compound & symmetry & system & functional & remark & result & observed \\
\hline
MnB$_2$VO$_6$ & R-3 & +1.12% shear strain between [11-20] and [1-100] & DFT (PBEsol) & - & density of states within about 0.2 eV of the Fermi level 0.435 states/eV per atom; spin polarisation near the Fermi level 100 %; largest spin moment on one atom 4.108 μB; energy relative to the unstrained cell 0.349 meV/atom; shear stress 1.131 GPa & - \\
Al$_5$PtW$_2$ & P4/mmm & - & revTPSS & - & density of states within about 0.2 eV of the Fermi level 0.527 states/eV per atom & - \\
GaGe$_2$SbTe$_5$ & P3m1 & - & DFT-LDA & - & density of states within about 0.2 eV of the Fermi level 0.278 states/eV per atom & - \\
Sr2Pd2In & C2/c & +3% biaxial strain in the (100) plane & r2SCAN meta-GGA & - & density of states within about 0.2 eV of the Fermi level 0.408 states/eV per atom; energy relative to the unstrained cell 11.23 meV/atom; mean in-plane stress, positive in tension 2.290 GPa & - \\
Al$_2$Ni$_2$CoTi & Amm2 & - & DFT-LDA & - & density of states within about 0.2 eV of the Fermi level 0.628 states/eV per atom & - \\
Sn3Ge2Si & Cm & -3.6% uniaxial strain along [100], other dimensions held & r2SCAN meta-GGA & - & density of states within about 0.2 eV of the Fermi level 0.043 states/eV per atom; energy relative to the unstrained cell 14.80 meV/atom; uniaxial stress, positive in tension -4.614 GPa & - \\
Al$_2$TeS & Fmmm & on the lattice of Ga2TeS & r2SCAN meta-GGA & - & density of states within about 0.2 eV of the Fermi level 0.099 states/eV per atom & - \\
AlGaNAs & R3m & +1.5% biaxial strain in the (0001) plane & rSCAN & - & density of states within about 0.2 eV of the Fermi level 0.110 states/eV per atom & - \\
NiFe$_5$ & Cmmm & +1% uniaxial strain along [100] & r2SCAN meta-GGA & - & density of states within about 0.2 eV of the Fermi level 0.702 states/eV per atom; spin polarisation near the Fermi level -61.63 %; largest spin moment on one atom 2.775 μB & - \\
B$_2$NSb & R3m & - & TPSS & - & density of states within about 0.2 eV of the Fermi level 0.203 states/eV per atom; mean Fermi velocity 4.968 10⁵ m/s & - \\
Re2S3Se & - & sheet & DFT (PBE) & - & density of states within about 0.2 eV of the Fermi level 0.287 states/eV per atom; mean in-plane Young's modulus of the sheet 99.50 N/m & - \\
MgSc2V2Cd & Cmmm & - & WC & - & density of states within about 0.2 eV of the Fermi level 0.702 states/eV per atom & - \\
δ-ZrH$_2$ & Fm-3m & - & DFT (PBE) & - & density of states within about 0.2 eV of the Fermi level 0.469 states/eV per atom; mean Fermi velocity 2.558 10⁵ m/s & - \\
CuSc$_2$SiN$_4$ & P-6m2 & - & DFT (PBE) & - & density of states within about 0.2 eV of the Fermi level 0.499 states/eV per atom & - \\
NiAuAgPb & R-3m & at 5 GPa & WC & - & density of states within about 0.2 eV of the Fermi level 0.437 states/eV per atom & - \\
Sb$_4$PO$_4$I & C2/m & - & DFT-LDA & - & density of states within about 0.2 eV of the Fermi level 0.034 states/eV per atom & - \\
TaNbC2 & R-3m & - & WC & - & density of states within about 0.2 eV of the Fermi level 0.337 states/eV per atom; mean Fermi velocity 7.512 10⁵ m/s & - \\
cubic CrN & - & - & DFT (PBE) & not the ground state & density of states within about 0.2 eV of the Fermi level 0.813 states/eV per atom; mean Fermi velocity 2.229 10⁵ m/s; spin polarisation near the Fermi level 78.38 %; largest spin moment on one atom 2.923 μB & ordered moment 2.4 μB (for Cr, in the orthorhombic phase below the Néel point, by neutron diffraction) \\
Nb2AlC MAX phase & P63/mmc & at 12 GPa & DFT-LDA & - & density of states within about 0.2 eV of the Fermi level 0.357 states/eV per atom & - \\
GeV$_2$C$_2$Sn & P3m1 & - & SCAN & - & density of states within about 0.2 eV of the Fermi level 0.745 states/eV per atom & - \\
hcp Mg & - & - & LAK & - & density of states within about 0.2 eV of the Fermi level 0.364 states/eV per atom & - \\
Al$_2$Cu$_5$Ag & Amm2 & - & DFT (PBEsol) & doubtful: the k-mesh, or the interpolation on it, may be too coarse & density of states within about 0.2 eV of the Fermi level 0.298 states/eV per atom & - \\
MgReSbBi & I4/mmm & at 3 GPa & DFT (PBEsol) & - & density of states within about 0.2 eV of the Fermi level 0.792 states/eV per atom & - \\
D023 Al$_3$Zr & - & - & DFT (PBEsol) & - & density of states within about 0.2 eV of the Fermi level 0.271 states/eV per atom & - \\
ZrN & P6$_3$/mmc & +1.6% biaxial strain in the (0001) plane & optB88-vdW & - & density of states within about 0.2 eV of the Fermi level 0.272 states/eV per atom; energy relative to the unstrained cell 11.00 meV/atom; mean in-plane stress, positive in tension 8.905 GPa & - \\
Al$_2$Ir & P4/mmm & +1.5% uniaxial strain along [110] & DFT-LDA & - & density of states within about 0.2 eV of the Fermi level 0.314 states/eV per atom; mean Fermi velocity 8.626 10⁵ m/s & - \\
CsGaOSe & Pmm2 & at 4 GPa & r2SCAN+D4 & - & density of states within about 0.2 eV of the Fermi level 0.130 states/eV per atom & - \\
NiAs-type NiTe & P63/mmc & - & DFT (PBE) & doubtful & density of states within about 0.2 eV of the Fermi level 0.575 states/eV per atom & - \\
Cs4Si3S3 & Fmm2 & - & r2SCAN meta-GGA & - & density of states within about 0.2 eV of the Fermi level 0.255 states/eV per atom & - \\
MoSnTe$_4$ & - & sheet & DFT (PBE) & - & density of states within about 0.2 eV of the Fermi level 0.549 states/eV per atom & - \\
MoP & P6$_3$/mmc & started as P63/mmc & WC & - & density of states within about 0.2 eV of the Fermi level 0.436 states/eV per atom; energy relative to the WC type structure 20.67 meV/atom & - \\
HfSi$_2$ & P6/mmm & - & optB88-vdW & - & density of states within about 0.2 eV of the Fermi level 0.534 states/eV per atom; mean Fermi velocity 7.519 10⁵ m/s & - \\